{"compound": "Pd7Ca", "space_group": "Fm-3m", "method": "HSE12", "remark": "without LO-TO splitting", "top zone-centre optical mode [cm^-1]": 251}
{"compound": "Li2GeTe3", "space_group": "Imm2", "method": "PET-OMat-S (machine-learned potential)", "remark": "without LO-TO splitting", "top zone-centre optical mode [cm^-1]": 323}
{"compound": "aluminium orthovanadate", "space_group": "F-43m", "system": "under biaxial strain of -1% in the (001) plane", "method": "DFT-PBEsol", "remark": "without LO-TO splitting", "top zone-centre optical mode [cm^-1]": 1023}
{"compound": "GaScN2", "space_group": "P2/m", "system": "+2.4% biaxial strain in (100), no Poisson relaxation", "method": "DFT (r2SCAN)", "remark": "without LO-TO splitting", "top zone-centre optical mode [cm^-1]": 680}
{"compound": "Ta2WNbSi4", "space_group": "Pmm2", "method": "DFT-PBEsol", "remark": "doubtful: it relaxed to a cell whose proportions differ from the given one's by over 8%; without LO-TO splitting", "top zone-centre optical mode [cm^-1]": 425}
{"compound": "PdPtRuW", "space_group": "Pmmm", "method": "DFT (r2SCAN)", "remark": "without LO-TO splitting", "top zone-centre optical mode [cm^-1]": 206}
{"compound": "MgBa3O", "space_group": "Pm-3m", "system": "+2% biaxial strain in (001), no Poisson relaxation", "method": "DFT (LDA)", "remark": "without LO-TO splitting", "top zone-centre optical mode [cm^-1]": 158}
{"compound": "CuLaTe2", "space_group": "Pmma", "method": "DFT-PBEsol", "remark": "without LO-TO splitting", "top zone-centre optical mode [cm^-1]": 255}
{"compound": "Y3H3I2ClBr3", "space_group": "Cm", "system": "on the lattice of Ac3H3I2ClBr3", "method": "r2SCAN+D3(BJ)", "remark": "without LO-TO splitting", "top zone-centre optical mode [cm^-1]": 1097}
{"compound": "HgMnIn2F6", "space_group": "Fm-3m", "method": "DFT-PBEsol", "remark": "without LO-TO splitting", "top zone-centre optical mode [cm^-1]": 569}
{"compound": "VGa", "space_group": "Cmcm", "method": "DFT-PBEsol", "remark": "without LO-TO splitting", "top zone-centre optical mode [cm^-1]": 316}
{"compound": "NbS", "space_group": "P-6m2", "system": "-1% biaxial strain in the (10-10) plane", "method": "hybrid DFT (HSE06)", "remark": "without LO-TO splitting", "top zone-centre optical mode [cm^-1]": 390}
{"compound": "Sc2SeI4", "space_group": "I4/mmm", "method": "PET-OMAD-S (machine-learned potential)", "remark": "without LO-TO splitting", "top zone-centre optical mode [cm^-1]": 134}
{"compound": "TiNb2SiC4", "space_group": "P3m1", "system": "ε_[11-20] = +1.6%, uniaxial", "method": "DFT-PBEsol", "remark": "without LO-TO splitting", "top zone-centre optical mode [cm^-1]": 699}
{"compound": "Mo2SrBaO8", "space_group": "Pm", "system": "under biaxial strain of +0.8% in the (100) plane", "method": "PET-OMAD-S (machine-learned potential)", "remark": "without LO-TO splitting", "top zone-centre optical mode [cm^-1]": 900, "measured": "unstrained Mo2SrBaO8 (alloy, I41/a): highest zone-centre phonon 892 cm⁻¹ (FT-Raman)"}
{"compound": "Al3TaTi2", "space_group": "Cmmm", "method": "PET-OMat-S (machine-learned potential)", "remark": "without LO-TO splitting", "top zone-centre optical mode [cm^-1]": 303}
{"compound": "FeYB2O6", "space_group": "R-3", "method": "hybrid DFT (HSE06)", "remark": "not the ground state; without LO-TO splitting", "top zone-centre optical mode [cm^-1]": 1258}
{"compound": "SnSrF6", "space_group": "P312", "system": "+3.6% [11-20]/[1-100] shear strain", "method": "DFT (r2SCAN)", "remark": "without LO-TO splitting", "top zone-centre optical mode [cm^-1]": 589}
{"compound": "GaSiCN", "space_group": "P3m1", "method": "DFT (r2SCAN)", "remark": "without LO-TO splitting", "top zone-centre optical mode [cm^-1]": 796}
{"compound": "RbKTl2Au4Te4", "space_group": "C2/m", "method": "DFT-PBEsol", "remark": "without LO-TO splitting", "top zone-centre optical mode [cm^-1]": 154}
{"compound": "TiGa3AlO8", "space_group": "Cm", "method": "DFT-PBEsol", "remark": "without LO-TO splitting", "top zone-centre optical mode [cm^-1]": 793}
{"compound": "BiSbAs2", "space_group": "R3m", "system": "ε_[1-100] = -0.5%, uniaxial", "method": "DFT (LDA)", "remark": "without LO-TO splitting", "top zone-centre optical mode [cm^-1]": 212}
{"compound": "Al3GaN4", "space_group": "P-4m2", "method": "DFT-PBEsol", "remark": "without LO-TO splitting", "top zone-centre optical mode [cm^-1]": 811}
{"compound": "Ir2PtZn4", "space_group": "Cmmm", "method": "SevenNet-l3i5 (machine-learned potential)", "remark": "without LO-TO splitting", "top zone-centre optical mode [cm^-1]": 242}
{"compound": "InPd2Sr", "space_group": "P6_3/mmc", "system": "ε = +1% along [11-20], all other strain components zero", "method": "DFT-PBEsol", "remark": "without LO-TO splitting", "top zone-centre optical mode [cm^-1]": 187}
{"compound": "Mg2SiS4", "space_group": "Fd-3m", "method": "r2SCAN+D3(BJ)", "remark": "without LO-TO splitting", "top zone-centre optical mode [cm^-1]": 479}
{"compound": "Mg2Al2Se5", "space_group": "P-3m1", "method": "HSE06+D3", "remark": "without LO-TO splitting", "top zone-centre optical mode [cm^-1]": 486}
{"compound": "AlAgPtW", "space_group": "F-43m", "method": "SevenNet-l3i5 (machine-learned potential)", "remark": "without LO-TO splitting", "top zone-centre optical mode [cm^-1]": 227}
{"compound": "AlInLi2S2Se2", "space_group": "P1", "method": "hybrid DFT (HSE06)", "remark": "without LO-TO splitting", "top zone-centre optical mode [cm^-1]": 428}
{"compound": "SnPb7S8", "space_group": "P4/mmm", "method": "DFT-PBEsol", "remark": "without LO-TO splitting", "top zone-centre optical mode [cm^-1]": 217}
{"compound": "Ga2MgSe3Te", "space_group": "P1", "system": "ε_[010] = +1.5%, uniaxial", "method": "DFT-PBEsol", "remark": "without LO-TO splitting", "top zone-centre optical mode [cm^-1]": 273}
{"compound": "Zn2Be2TeSe3", "space_group": "Pm", "system": "+2% biaxial strain in (100), no Poisson relaxation", "method": "DFT (r2SCAN)", "remark": "without LO-TO splitting", "top zone-centre optical mode [cm^-1]": 473}